Computed values

Compound  Symmetry  Theory  Volume per atom [Å3/atom]  experiment
PtTe2  P-3m1  rev-vdW-DF2  25.0  volume 24.43 Å³/atom (diffraction)